LiCo2C2O7 [Cc]
functional: r²SCAN
total magnetic moment per atom: 0.08 μB/atom

WMoO6, sheet, +1% uniaxial strain along a shortest lattice vector
functional: HSE
computed minimum vertical band gap: 3.420 eV

half-Heusler TiPtGe [F-43m], +2.4% uniaxial strain along [001]
functional: GGA-PBEsol
remark: without LO-TO splitting
highest phonon wavenumber at q = 0 (without LO–TO splitting): 249 1/cm

NaLi2H3 [P-3m1], +2% uniaxial strain along [11-20]
functional: GGA-PBEsol
E(ε) − E(0): 0.783 meV per atom
uniaxial stress (+ tensile, − compressive): 1.272 GPa

K3MnCo2F9 [P6_3/mmc]
functional: r²SCAN
total magnetic moment per atom: 0.73 μB/atom

SnO2 [P4_2/nmc]
functional: HSE
computed bandgap energy: 2.48 eV
measured: SnO2 (P42/mnm): band gap = 3.5 eV (n-type electrode)

MnFeNi2 [Pmmm], +0.75% biaxial strain in the (010) plane
functional: MEAM (force field)
E(ε) − E(0): 0.825 meV per atom
mean in-plane stress σ∥ (positive = tensile): 1.511 GPa

CoNi7Si3Ge [Pm], +2.4% uniaxial strain along [001], other dimensions held
functional: GGA-PBEsol
computed bandgap energy: 0.00 eV

ZnGeN2 [P2_1/c], +2% uniaxial strain along [100]
functional: GGA-PBE
volume per atom: 12.5 Å3/atom
measured: unstrained ZnGeN2 (Pna21): volume = 11.40 Å³/atom (diffraction)

Y3InGa3AlN8 [Pm], +3% uniaxial strain along [001]
functional: r²SCAN
computed minimum vertical band gap: 1.959 eV

KBiSn2O6 [P4/mmm]
functional: PBE0
computed minimum vertical band gap: 5.117 eV

Na3LiI4 [P-43m]
functional: PW91
lowest ω_opt(Γ) (< 0 if imaginary): 28.56 1/cm
⟨ε∞⟩: 2.697